Simulation summary

| formula | symmetry | case | theory | remark | result | experimental value |
|---|---|---|---|---|---|---|
| Eu12Co6In | Im-3 | - | PBE+U | - | maximum site-projected spin moment 6.840 μB | - |
| Al4HfTiO10 | Amm2 | +1.2% biaxial strain in the (001) plane | MACE-MPA-0+D3(BJ) (machine-learned potential) | - | strain-induced change in total energy 3.424 meV/atom; avg. in-plane stress (+ = tension) 4.181 GPa | - |
| Cs2YAuCl6 | No. 225 | - | WC | doubtful: it includes the strain energy of another functional's geometry | E_form -1.89 eV atom⁻¹ | - |
| B2NAs | No. 35 | - | GFN1-xTB (tight binding) | - | V/N 13.3 A^3/atom | - |
| NbVC2 | No. 166 | - | r²SCAN | - | N(E) within ~0.2 eV of EF 0.412 states/eV per atom; mean Fermi velocity ⟨vF⟩ 5.013 10⁵ m/s | - |
| Ga3P2Sb | No. 119 | -3% biaxial strain parallel to (110) | GGA-PBE | - | V/N 23.0 A^3/atom | - |
| ordered Sn0.125Ge0.875 | No. 156 | +3% (0001) biaxial strain, out-of-plane dimension fixed | GGA-PBEsol | - | avg. in-plane stress (+ = tension) 4.078 GPa | - |
| BiFeO3 (bismuth ferrite) | No. 161 | +1% (0001) biaxial strain, out-of-plane dimension fixed | WC | not the ground state | N(E) within ~0.2 eV of EF 0.618 states/eV per atom; spin polarisation of the electronic states near the Fermi level -61.13 %; maximum site-projected spin moment 2.839 μB | BiFeO3 (R3c): ordered moment 3.9 μB (for Fe, give or take 0.2, including the spin that spreads onto neighbouring oxygen, at 5 K, by inelastic neutron scattering, on a single crystal) |